Computed values

1. MgLu2SiO6 [R-3]: HSE06+BSE refractive index at 589 nm including excitonic effects 2.019
2. 4H-SiC [P63mc], +1% biaxial strain in the (10-10) plane: HSE06+BSE refractive index at 589 nm including excitonic effects 2.707; vs experiment: unstrained SiC (4H, P63mc): refractive index 2.6
3. RaSrBiAsO6 [R3]: HSE06+BSE refractive index at 589 nm including excitonic effects 2.443
4. CN [Pnnm]: HSE06+BSE refractive index at 589 nm including excitonic effects 2.277; vs experiment: CN (Pbca): refractive index 1.462 (film, at 670 nm, 100 K, two-laser interferometry)
5. wurtzite AlN [P63mc], under +2.25% shear between [0001] and [11-20]: HSE06+BSE refractive index at 589 nm including excitonic effects 2.211; vs experiment: unstrained AlN (wurtzite, P63mc): refractive index 2.2 (300 K)
6. BaHOBr [P63mc]: HSE06+BSE refractive index at 589 nm including excitonic effects 1.883
7. BN [F-43m], +0.8% (110) biaxial strain: HSE06+BSE refractive index at 589 nm including excitonic effects 2.248; vs experiment: unstrained BN (F-43m): refractive index 2.1 (300 K, infrared)
8. HfSnO4 [C2/c], +0.75% biaxial strain in the (100) plane: HSE06+BSE refractive index at 589 nm including excitonic effects 2.203
9. SrCaO2 [R-3m], -4.5% biaxial strain in the (11-20) plane: HSE06+BSE refractive index at 589 nm including excitonic effects 2.037
10. LiNbO3-type ZnGeO3 [R3c]: HSE06+BSE refractive index at 589 nm including excitonic effects 2.074
11. ZnHfO3 [R3c], -0.75% uniaxial strain along [1-100]: HSE06+BSE refractive index at 589 nm including excitonic effects 2.170
12. SrCaTe2 [R-3m]: HSE06+BSE refractive index at 589 nm including excitonic effects 2.877
13. zincblende ZnS [F-43m], -3% (111) biaxial strain: HSE06+BSE refractive index at 589 nm including excitonic effects 2.592; vs experiment: unstrained ZnS (F-43m): refractive index 2.26 (infrared ATR material)
14. AlBN2 [P-4m2], under 2.5 GPa: HSE06+BSE refractive index at 589 nm including excitonic effects 2.250
15. ScGaAl2N4 [Cm], uniaxial strain ∥ [001]: -1%: HSE06+BSE refractive index at 589 nm including excitonic effects 2.425
16. RbTlI2 [R3m]: HSE06+BSE refractive index at 589 nm including excitonic effects 2.273